When copper(II) aluminate spinel is calculated with DFT (PBE) (remark: doubtful: it includes the strain energy of another functional's geometry), the heat of formation is -2.33 eV/atom. In experiments on CuAl2O4 (Fd-3m), the formation enthalpy is -2.701 eV/atom (powder, DSC of the reaction with CO).

When the (11-20) face of α-lithium metagallate (R-3m) (film thickness 5.8 Å) is calculated with DFT (PBE), the electron affinity χ is 3.48 eV.

When M'-LuTaO4 (P2/c) is calculated with DFT (r2SCAN), the maximum phonon frequency at Γ (simulation cell) is 821.2 1/cm.

We ran HSE03 on the (0001) surface of trigonal Te (P3121) (6.0 Å film) and found that its E_vac − E_VBM is 5.53 eV. Measurements on Te (P3121) find an ionisation energy of 4.9 eV (photoemission threshold).

We ran GFN1-xTB (tight binding) on ordered Sn₀.₂₅Ge₀.₅Si₀.₂₅ (Cm) and found that its alloy formation enthalpy from the R3m parent compounds Ge₃Si and Sn₃Si is -161.2 meV atom⁻¹.

We ran hybrid DFT (HSE06) on a neutral phosphorus vacancy (VP) (site 2 of 4) in GaAl₅P₄Sb₂ (P1) (24 atoms per supercell) and found that its calculated E_gap (HOMO-LUMO) is 0.000 eV, its net μ_spin per cell is 1 Bohr magnetons and its largest on-site spin moment is 0.082 Bohr magnetons.

We ran PBE0@PBE on the (11-20) face of lanthanum yttriate (P3m1) (film thickness 7.6 Å) and found that its calculated band gap is 4.99 eV.

We ran r2SCAN+D3(BJ) on ordered MoS₀.₂₅Se₁.₇₅ (Cm) and found that its harmonic mean of the directional hole effective masses is 0.878 m0.

We ran DFT (LDA) on the (001) face of yttrium orthoniobate (P2/c) (film thickness 8.0 Å) and found that its calculated smallest valence-to-conduction band gap at the same k-point is 3.528 eV. When YNbO4 (C2/c) is measured, the optical gap is 4.4 eV (at an unstated temperature, from Tauc plots of transmittance, on a single crystal).

We ran HSE06@PBE on RbTlBi2O4 (C2) and found that its calculated band gap is 2.87 eV.

We ran DFT (PBEsol) on Fe substituting for Nb in NbNi3 (Pmmn) (1 in 8) and found that its unit-cell parameter a is 4.166 Å, its unit cell dimension b is 5.044 Å, its unit-cell edge length c is 4.472 Å, its ⟨dNN⟩ (dopant site, 12-fold coordination) is 2.522 Å and its relative change in volume per atom is -1.304 %.

We ran DFT (LDA) on a selenium-for-chlorine substitution (SeCl) in a sheet of aluminum trichloride (+1% in-plane biaxial strain, 16.7% Se doping) (remark: doubtful) and found that its electron affinity χ is 6.39 eV.

When Al₂GeSiO₇ (Cm) is calculated with HSE06@PBE, the calculated band gap is 5.57 eV.

When L12 LuGa₃ is calculated with DFT (LDA) (remark: doubtful), the density of electronic states g(E) within roughly 0.4 eV on either side of the Fermi level is 0.330 states/eV per atom.

We ran PBE+D3(BJ) on PdTaNbS₆ (Cm) and found that its average layer spacing d_avg is 5.688 Å.

We ran DFT (PBEsol) on the (010) surface of NaAgH2F4 (C2/m) (7.0 Å film) and found that its film thickness (nucleus to nucleus) is 5.380 Å and its min. internuclear distance is 1.094 Å.

We ran DFT (PBE) on a neutral antimony-on-gallium antisite defect (SbGa) (7-fold site) in AuGa₈Sb (C2) (30 atoms per supercell) and found that its mean outward NN displacement Δr around the defect is 0.150 Å and its maximum host-atom displacement is 0.409 Å.

When a nanosheet of Ag₄BrClI₂ (I4mm) (1L nanosheet) is calculated with PBE+D3(BJ), the energy of cleavage is 0.34 J m⁻².

We ran r2SCAN+SOC on the (010) face of W₅Mo (Cmmm) (film thickness 4.5 Å) and found that its electron work function is 4.66 eV.

When WMo₃TeS₄Se₃ (Pm) is calculated with r2SCAN+rVV10, the mass density is 6.640 g/cc, the average nearest-neighbor distance ⟨dNN⟩ is 2.460 Å, the unit-cell parameter a is 5.640 Å, the unit cell dimension b is 3.268 Å, the unit-cell edge length c is 13.09 Å and the conventional-cell β is 91.54 °.

When a nanosheet of TaMoSe₄ (Cm) (1L nanosheet) is calculated with PBE+D3(BJ), the energy of cleavage is 0.61 J m⁻².

We ran rev-vdW-DF2 on vanadium oxymonochloride (Pmmn) and found that its V/N is 16.2 A^3/atom. As measured, it has a volume of 16.44 Å³/atom (diffraction).

When a neutral tellurium vacancy (VTe) (site 5 of 5) in a sheet of Bi₃SbSeTe₅ (20 atoms per supercell) is calculated with HSE06@PBE, the calculated widest DOS gap near the Fermi level EF is 0.719 eV and the calculated E_gap (HOMO-LUMO) is 0.719 eV.

We ran DFT (LDA) on a nanosheet of Nb₄Te₃SSe₄ and found that its heat of formation is -0.69 eV/atom.

We ran HSE06@PBE on the (010) face of AgTlSe (Pnma) (film thickness 4.7 Å) and found that its electron affinity χ is 2.82 eV.

When Ba4Mg2In2Si3Ge (Fmm2) is calculated with DFT (r2SCAN), the heat of formation is -0.46 eV/atom.

We ran DFT (r2SCAN) on the (10-10) face of chromium gallium carbide MAX phase (film thickness 7.4 Å) (remark: doubtful: it includes the strain energy of another functional's geometry) and found that its E_surf is 2.18 J m⁻².

When Pb substituting for Tl in TlPF6 (R-3m) (under -1% of biaxial strain in the (0001) plane (on the ordered crystal's own axes), 1 in 4) is calculated with HSE06@PBE, the calculated widest DOS gap near the Fermi level EF is 4.998 eV, the calculated E_gap (HOMO-LUMO) is 1.366 eV, the net μ_spin per cell is 1 Bohr magnetons and the largest on-site spin moment is 0.250 Bohr magnetons.

We ran DFT (LDA) on a nitrogen-for-selenium substitution (NSe) (site 1 of 2) in Mo₂S₂SeTe (P3m1) (1/6 substitution) and found that its calculated E_gap (HOMO-LUMO) is 0.000 eV.

When SrSnS3 (Pnma) is calculated with hybrid DFT (HSE06), the calculated widest DOS gap near the Fermi level EF is 1.513 eV and the calculated E_gap (HOMO-LUMO) is 1.513 eV.

When the (001) surface of TiO2 (Pnma) (13.5 Å film) is calculated with DFT (PBEsol), the E_vac − E_VBM is 6.64 eV. Measurements on TiO2 (P42/mnm) find an ionisation energy of 7.57 eV (single crystal, (001) face, UPS work function plus XPS valence-band edge).

We ran DFT (PBE) on the (0001) face of tin(IV) oxide (P3₂21) (film thickness 8.4 Å) and found that its E_vac − E_VBM is 7.28 eV. When SnO2 (P42/mnm) is measured, the ionisation energy is 7.9 eV.